Computed values

According to DFT (PBEsol), ZnSiN2 (P3m1) has a formation energy from the elements of -0.61 eV per atom. At the DFT (PBEsol) level, B2 RhAl (Pm-3m) shows a formation energy from the elements of -1.09 eV per atom. Measurements on RhAl (Pm-3m) find a formation enthalpy of -212.7 kJ/mol, or -1.102 eV/atom (powder, direct synthesis calorimetry). According to revPBE, TiTaCu2 (Pmmm) has a formation energy from the elements of 0.04 eV per atom. According to PBE+D3(BJ), LiAu5 (F-43m) (remark: doubtful: it includes the strain energy of another functional's geometry) has a formation energy from the elements of -0.08 eV per atom. According to LAK, AgCuI2 (I4/mcm) (remark: doubtful: it includes the strain energy of another functional's geometry) has a formation energy from the elements of -0.05 eV per atom. According to DFT-LDA, Na3ScIn2S6 (C2/m) has a formation energy from the elements of -1.31 eV per atom. According to SevenNet-l3i5 (machine-learned potential), TaMoCN (P3m1) has a formation energy from the elements of -0.27 eV per atom. According to PET-OMAD-S (machine-learned potential), LiAlSi (P4/nmm) has a formation energy from the elements of -0.16 eV per atom. According to LAK, Mg3Sb2 (P-3m1) has a formation energy from the elements of -0.32 eV per atom. In the lab, it shows a formation enthalpy of -313 kJ/mol (trigonal, 298 K). According to PET-OMat-S (machine-learned potential), MoCoRhCu (I-4m2) has a formation energy from the elements of 0.08 eV per atom. At the DFT (PBE) level, AuCuSn2 (P-3m1) shows a formation energy from the elements of -0.12 eV per atom. According to DFT (PBEsol), Cd2PbS3 (I-4m2) has a formation energy from the elements of -0.48 eV per atom. According to DFT-LDA, Ga2NP (P3m1) has a formation energy from the elements of -0.27 eV per atom. According to DFT (PBEsol), MgZn3O4 (Cm) has a formation energy from the elements of -1.80 eV per atom. At the DFT (PBEsol) level, SrIn2 (P6_3/mmc) shows a formation energy from the elements of -0.51 eV per atom. According to DFT (PBE), TaNbP2 (P-6m2) has a formation energy from the elements of -0.99 eV per atom. At the DFT (PBEsol) level, CsCl-type TaMo shows a formation energy from the elements of -0.19 eV per atom. According to DFT (PBEsol), HfMoN2 (P-6m2) has a formation energy from the elements of -0.99 eV per atom. At the r²SCAN+rVV10 level, tetragonal LaC2 (I4/mmm) shows a formation energy from the elements of -0.39 eV per atom. Measurements on LaC2 (I4/mmm) find a formation enthalpy of -17 kcal/mol (298 K). According to DFT (PBE), CdZn2SSe2 (I-4m2) has a formation energy from the elements of -0.69 eV per atom. At the DFT (PBEsol) level, beta-CuI (P6_3mc) shows a formation energy from the elements of -0.29 eV per atom. When CuI (F-43m) is measured, the formation enthalpy is -0.351 eV/atom (298.15 K). At the DFT (PBE) level, Mo2NP (P-6m2) shows a formation energy from the elements of -0.39 eV per atom. According to DFT (PBE), villiaumite (NaF) has a formation energy from the elements of -2.72 eV per atom. Experimentally, it has a formation enthalpy of -575.4 kJ/mol (298 K). At the DFT-LDA level, TaNbCN (P3m1) shows a formation energy from the elements of -0.63 eV per atom.